| formula | space group | case | method | remark | result | measured |
|---|---|---|---|---|---|---|
| trigonal SnHfS4 | P-3m1, no. 164 | +1% strain applied along the [11-20] axis | PBE+D3(BJ) | - | mean transverse strain ε_trans -0.216 % | - |
| tetragonal Bi4Pt | P4/nbm, no. 125 | +1.8% shear deformation between [110] and [001] | WC | doubtful: it includes the strain energy of another functional's geometry | energy relative to the unstrained structure 0.037 meV atom⁻¹ | - |
| trigonal Mo4S3Se4Te | P3m1, no. 156 | - | DFT (r2SCAN) | doubtful: it includes the strain energy of another functional's geometry | formation energy from the elements -0.75 eV atom⁻¹ | - |
| hexagonal V3Cu2S6Te | P-62m, no. 189 | - | rSCAN | doubtful: it includes the strain energy of another functional's geometry | formation energy from the elements -0.79 eV atom⁻¹ | - |
| beta-Ge3N4 | - | - | B3LYP | - | calculated bandgap energy 4.05 eV | - |
| CsCl-type ZrCu | - | +0.5% strain applied along the [110] axis | DFT (PBEsol) | - | average DOS within approximately ±0.2 eV of the Fermi level 1.344 states/eV per atom; Fermi velocity averaged over the Fermi surface 3.060 10⁵ m/s; energy relative to the unstrained structure 0.027 meV atom⁻¹; stress along the uniaxial loading direction (positive for tension) 0.271 GPa | - |
| hexagonal CuAgCo2 | P-6m2, no. 187 | - | DFT (PBE) | - | average volume per atom 13.1 Å3/atom | - |
| rhombohedral GeSi6C7 | R3m, no. 160 | P = 1.5 GPa | rev-vdW-DF2 | - | length of lattice vector a 2.832 Å; lattice parameter c 66.49 Å; density 3.507 g cm⁻³; mean nearest-neighbour distance 1.784 Å; distance from silicon to the closest atom in its first coordination shell 1.789 Å; longest center-to-vertex distance in the Si coordination polyhedron 2.380 Å | - |
| SnMgS2 | - | atomically thin sheet, uniaxial strain of +1% parallel to the shortest primitive vector | HSE06@PBE | - | calculated smallest direct gap 2.467 eV | - |
| BaSrZr2O6 | Amm2 | - | SevenNet-l3i5+D3(BJ) (machine-learned potential) | - | lowest Γ-point phonon frequency excluding acoustic modes (imaginary reported as negative) -32.65 cm-1 | - |
| Ga4PAs3 | Amm2 | - | PET-MAD-S 1.6 (machine-learned potential) | - | formation energy from the elements -0.46 eV atom⁻¹ | - |
| α-Pd3Nb | - | +1.6% isotropic strain within the (100) plane | PET-OMat-S (machine-learned potential) | - | average volume per atom 15.8 Å3/atom | unstrained Pd3Nb (I4/mmm): volume = 14.90 Å³/atom (diffraction) |
| Zn2SnGeO6 | R3 | +1.5% uniaxial strain along [0001] | MACE-MPA-0+D3(BJ) (machine-learned potential) | - | average volume per atom 10.7 Å3/atom | - |
| rhombohedral InLiO2 | R-3m, no. 166 | - | DFT (PBE) | - | calculated bandgap energy 2.42 eV | InLiO2 (tetragonal, I41/amd): band gap = 4.0 eV (powder, UV-vis diffuse reflectance) |
| tetragonal Fe4ScP2 | P42/mnm, no. 136 | - | DFT (PBE) | - | calculated band gap on the k-point mesh, which may exceed the true gap (0 if below 0.1 eV) 0.00 eV | - |
| trigonal Mo2Hf4CN5 | P-3m1, no. 164 | - | PET-OMAD-S (machine-learned potential) | without LO-TO splitting | top zone-centre optical mode 678 cm-1 | - |
| GeCrTe3 | - | atomically thin sheet, biaxial in-plane strain ε = +1.6% | DFT (PBEsol) | - | E_vac − E_CBM 4.69 eV | - |
| rhombohedral AlGaPSb | R3m, no. 160 | - | MACE-MPA-0 (machine-learned potential) | - | G_Hill 29.60 GPa; Young's modulus (Voigt–Reuss–Hill average) 77.13 GPa; elastic stiffness constant C11 108.9 GPa; elastic stiffness constant C12 45.40 GPa; elastic stiffness constant C13 39.59 GPa; elastic stiffness constant C33 120.0 GPa | - |
| trigonal Sn3Ge5 | P3m1, no. 156 | under uniaxial strain of +2% in the [1-100] direction, other dimensions fixed | GFN1-xTB (tight binding) | - | energy relative to the unstrained structure 3.142 meV atom⁻¹; stress along the uniaxial loading direction (positive for tension) 1.834 GPa | - |
| trigonal CrCdCuF6 | P-31c, no. 163 | - | DFT (r2SCAN) | - | magnetization M 0.33 μ_B/atom | - |
| RbAgCl2 | P-3m1 | - | DFT (PBE) | - | average volume per atom 28.4 Å3/atom | - |
| tetragonal Al2GaScN4 | P4/mmm, no. 123 | - | DFT (r2SCAN) | - | directionally averaged hole effective mass (harmonic mean) 0.361 m_0; G_Hill 181.1 GPa; Young's modulus (Voigt–Reuss–Hill average) 434.2 GPa; elastic stiffness constant C11 503.5 GPa; elastic stiffness constant C12 31.67 GPa | - |
| MoSTe | - | sheet | SCAN | doubtful | E_vac − E_CBM 3.37 eV | - |
| Li2PbMgAsPO8 | P3 | - | DFT (PBEsol) | - | formation energy from the elements -2.11 eV atom⁻¹ | - |